## InBP2, slab model of the (11-20) surface, approximately 7 Å thick, indexed in the ordered unit cell, with Sb on the outermost P sites
DFT (LDA) results
valence band maximum below the vacuum level: 4.85 eV

## 2H-SnS2, ultrathin sheet, 4-layer stack
DFT (LDA) results
valence band maximum below the vacuum level: 6.78 eV
experiment: SnS2 (P-3m1): ionisation energy = 6.44 eV (single crystal, 300 K, slight surface contamination, possible band bending, XPS)

## wurtzite MgO [P63mc], (11-20) surface, 5.0 Å film
DFT-r2SCAN results
valence band maximum below the vacuum level: 5.58 eV
experiment: MgO (Fm-3m): ionisation energy = 9.1 eV (UPS)

## MgCd2Te3(11-20) [P3m1, No. 156], 4.7 Å thick
DFT-PBE results
valence band maximum below the vacuum level: 5.59 eV

## Hg2SSe [P63mc], (10-10) surface, 3.8 Å film
DFT-HSE06 results
valence band maximum below the vacuum level: 5.92 eV

## SnSi2(100) [I-4m2, No. 119], H-passivated thin film, t = 8.3 Å
RPBE results
valence band maximum below the vacuum level: 4.49 eV

## BAs [P6_3/mmc, No. 194], ultrathin sheet, thickness 1 layer
optB88-vdW results
valence band maximum below the vacuum level: 5.08 eV

## HfSn2S4Se2, ultrathin sheet
vdW-DF-cx results
remark: doubtful
valence band maximum below the vacuum level: 6.47 eV

## orthorhombic SnSe [Pnma, No. 62], ultrathin sheet, thickness 1 layer
DFT (LDA) results
valence band maximum below the vacuum level: 4.58 eV
experiment: SnSe (orthorhombic (GeS-type, Pnma)): ionisation energy = 4.92 eV ((100) face, XPS secondary cut-off)

## ordered In0.5Al0.5P(110) [Pmc2_1, No. 26], 10.4 Å thick
DFT-r2SCAN results
valence band maximum below the vacuum level: 5.65 eV

## Li2ReCl6 [R-3], sheet, 2 layers
HSE06@PBE results
valence band maximum below the vacuum level: 7.45 eV

## NaCl-type SrS(110), 4.2 Å thick
DFT-r2SCAN results
valence band maximum below the vacuum level: 4.79 eV

## CdI2-type PtSe2, ultrathin sheet, thickness 1 layer
optB88-vdW results
valence band maximum below the vacuum level: 5.89 eV

## rutile GeO2 [P42/mnm], (100) surface, 6.7 Å film
HSE06@PBE results
valence band maximum below the vacuum level: 9.78 eV

## GaAlS3(100) [C2/m, No. 12], 22.7 Å thick
HSE06@PBE results
valence band maximum below the vacuum level: 6.85 eV

## BP [P6_3/mmc, No. 194], ultrathin sheet, 2-layer stack
DFT-r2SCAN results
valence band maximum below the vacuum level: 5.38 eV

## CuPt-ordered GaP0.5As0.5(11-20), 3.9 Å thick
HSEsol results
valence band maximum below the vacuum level: 5.87 eV

## anatase (TiO2), (110) face, 5.3 Å thick
DFT (LDA) results
valence band maximum below the vacuum level: 7.49 eV
experiment: TiO2 (anatase, I41/amd): ionisation energy = 7.3 eV (valence band maximum relative to vacuum)

## hexagonal Na3Sb(0001) [P6_3/mmc, No. 194], 9.5 Å thick
SCAN results
valence band maximum below the vacuum level: 2.90 eV
experiment: Na3Sb (P63/mmc): ionisation energy = 3.1 eV (film, photoelectric threshold energy, photoemission threshold)

## B2NP [P3m1], (11-20) surface, 8.6 Å film
DFT-PBEsol results
valence band maximum below the vacuum level: 4.72 eV

## chalcopyrite LiInTe2(110), 9.2 Å thick
DFT-PBE results
valence band maximum below the vacuum level: 5.60 eV

## BN, sheet
DFT (LDA) results
valence band maximum below the vacuum level: 6.09 eV

## AlH3 [Pnnm], (010) surface, 7.4 Å film
DFT (LDA) results
valence band maximum below the vacuum level: 6.93 eV

## AgCuF4 [P21/c], sheet, 1 layer
PBE+D3(BJ) results
valence band maximum below the vacuum level: 7.34 eV